PBE+rVV10L gives a two-dimensional crystal of ordered W0.5Mo0.5Te2 (remark: doubtful) an electron effective mass m* of 0.50 m_0. DFT (LDA) predicts that Zn2Ge3Sn3O8 (space group P4mm) has an electron effective mass m* of 0.66 m_0. PBE+D4 predicts that rock-salt AgCl has a calculated smallest direct gap of 3.055 eV. Experiment gives AgCl (Fm-3m) a smallest direct gap of 5.15 eV. DFT-PBE gives Ni2TeCS2 (space group P21) a V/N of 15.9 Å^3/atom. LAK predicts that ordered Ba0.5Sr0.5Zr0.5Ti0.5O3 (space group Pmmm) (remark: doubtful: it includes the strain energy of another functional's geometry) has a formation energy per atom of -3.55 eV atom⁻¹. DFT (LDA) gives ZrIn3N4 (space group Pm-3m) a mean density of states in a window of roughly ±0.2 eV centred on EF of 0.263 states/eV per atom. DFT-PBEsol predicts that Au2Na (space group Fd-3m) has a V/N of 20.2 Å^3/atom. As measured, it has a volume of 20.16 Å³/atom (diffraction). DFT (r2SCAN) gives VRh2Sn (space group I4/mmm) (+1% equibiaxial strain in (001)) a magnetic moment per atom of 0.49 Bohr magnetons per atom.